Calculated properties

Calculations on PtIrMoW [Pmm2, no. 25] (-2% uniaxial deformation along [001]) with SCAN yield a volume of 14.4 Å3/atom.
With HSE06@PBE, we obtain for AlBN₂ [P-4m2, no. 115] (under biaxial strain of -3.6% in the (001) plane, other dimensions fixed) a calculated Eg of 4.57 eV.
Calculations on Pd5NiGe3 [Amm2] (-0.8% biaxial strain in the (001) plane) with BLYP yield a N(E) within ~0.2 eV of EF of 0.239 states/eV per atom.
With GLLB-SC, we obtain for Ga3PAs2 [Cc] a conduction-band effective mass of 0.07 m₀.
Calculations on spinel MgGa2O4 [Fd-3m] (at 6 GPa) with PBEsol (remark: without LO-TO splitting) yield a maximum zone-center phonon frequency (no LO-TO splitting) of 709 cm-1. As measured, MgGa2O4 (alloy, Fd-3m) at ambient pressure has a highest zone-centre phonon of 744 cm⁻¹ (Raman).
With PBE, we obtain for rock-salt LiCl [Fm-3m, no. 225] a volume of 17.0 Å3/atom. Experiment gives LiCl (Fm-3m) a volume of 17.00 Å³/atom (diffraction).
With PET-OMat-S (machine-learned potential), we obtain for ordered Ge₀.₅SiSn₀.₅C [Cm, no. 8] ((100)-plane biaxial strain: +0.75%) a volume of 15.6 Å3/atom.
Calculations on a nanosheet of HfSrTe₆ (+2% in-plane biaxial strain) with BLYP (remark: doubtful) yield a work function of 5.38 eV.